First-principles data

W4S3Se5 (space group Cm) (Cm order with 50% unlike pairs) was studied in r2SCAN+D3(BJ), where its cell parameter a equals 26.30 angstrom, its b-axis length equals 3.250 angstrom, its c-axis lattice parameter equals 5.624 angstrom, its volumetric mass density equals 8.664 g cm⁻³, its mean nearest-neighbour (NN) spacing equals 2.455 angstrom and its cell angle beta (conventional cell) equals 102.0 deg.

Within LDA, Hf$_{4}$SSe$_{5}$Te$_{2}$ (space group P3m1) (remark: doubtful: it includes the strain energy of another functional's geometry) is found to have a ΔH$_{f}$ of -1.24 eV atom⁻¹.

ordered Cd$_{0.2}$Zn$_{0.8}$Se (space group I-4m2) (ε$_{biax}$ = -1% in the (100) plane) was studied in PBEsol, where its average volume per atom equals 23.2 Å³/atom.

ordered Ta$_{0.75}$Nb$_{0.25}$C (space group C2/m) was studied in r2SCAN, where its electronic DOS in a window of about ±0.2 eV centered on the Fermi energy equals 0.322 states/eV per atom.

MnFe3Ni4 (space group I4/mmm) was studied in WC, where its electronic DOS in a window of about ±0.2 eV centered on the Fermi energy equals 0.879 states/eV per atom, its spin polarisation near the Fermi level equals -39.28 % and its max. atomic spin moment m$_{s}$ equals 3.092 μ_B.

Within EAM (force field), Fe$_{5}$Cu$_{3}$ (space group I4/mmm) is found to have an average volume per atom of 12.0 Å³/atom.

Within PBE, Hf$_{2}$S$_{2}$SeTe (space group P3m1) (remark: doubtful: it includes the strain energy of another functional's geometry) is found to have a ΔH$_{f}$ of -1.19 eV atom⁻¹.

Within PBEsol, Li$_{4}$Mn$_{4}$PAs$_{3}$ (space group Amm2) is found to have a ΔH$_{f}$ of -0.52 eV atom⁻¹.

cubic calcium manganite (P = 2.5 GPa) was studied in LDA+U, where its max. atomic spin moment m$_{s}$ equals 2.860 μ_B. As measured, CaMnO3 (orthorhombic perovskite, Pnma) at ambient pressure has an ordered moment of 2.75 μB (for Mn).

CuPt-ordered InP$_{0.5}$As$_{0.5}$ was studied in PET-OMat-S+D3(BJ) (machine-learned potential), where its lowest zone-centre optic mode frequency (negative when imaginary) equals 43.55 cm-1.

Within LDA, diopside (calcium magnesium metasilicate) (space group C2/c) (ε$_{biax}$ = -2% in the (001) plane) is found to have an average volume per atom of 10.3 Å³/atom. In the lab, unstrained CaMgSi2O6 (C2/c) shows a volume of 10.98 Å³/atom (diffraction).

PbSiGe$_{2}$ (space group P3m1) (in the unit cell of SnSiGe$_{2}$) was studied in PBEsol, where its mean nearest-neighbour (NN) spacing equals 2.455 angstrom and its mean bond length between the Pb site and its 4 nearest neighbours equals 2.611 angstrom.